Computed values

Q: What does DFT-HSE06 give for a sheet of 1T-HfSe2 [P-3m1] (4 layers)?
A: The calculated lowest direct band-gap energy E_dir is 2.159 eV.
When bulk HfSe2 (1T, P-3m1) is measured, the smallest direct gap is 2.02 eV (reflectivity).